At the r2SCAN+rVV10 level, RbLiRuCl6 [P312, no. 149] shows a V/N of 27.6 A^3/atom.
According to r²SCAN, Zn3Ga2Al3 [Cmcm, no. 63] has a V/N of 16.8 A^3/atom.
According to r²SCAN, Ni15CuZn4 [P4/mmm] has a V/N of 10.9 A^3/atom.
According to r²SCAN, MoCr10C3 [Fm-3m, no. 225] has a V/N of 11.2 A^3/atom.
According to r²SCAN, CoPd5Cu4 [P4/mmm, no. 123] has a V/N of 13.3 A^3/atom.
At the r²SCAN level, Mn4Ga2CN [P-3m1, no. 164] shows a V/N of 11.8 A^3/atom.
At the r²SCAN level, CePd2Ga [Pnma, no. 62] shows a V/N of 19.3 A^3/atom.
At the r²SCAN level, Sr(PF6)Cl [R3m, no. 160] shows a V/N of 15.8 A^3/atom.
According to r²SCAN, antiperovskite Lu3AlC has a V/N of 21.0 A^3/atom.
At the r²SCAN level, ScAgZn [P63/mmc, no. 194] shows a V/N of 18.1 A^3/atom.
At the r²SCAN level, CuAu [Imma, no. 74] shows a V/N of 14.6 A^3/atom. As measured, it has a volume of 14.44 Å³/atom (diffraction).
At the r²SCAN level, Ba2ZnIn [P4/mmm, no. 123] shows a V/N of 36.9 A^3/atom.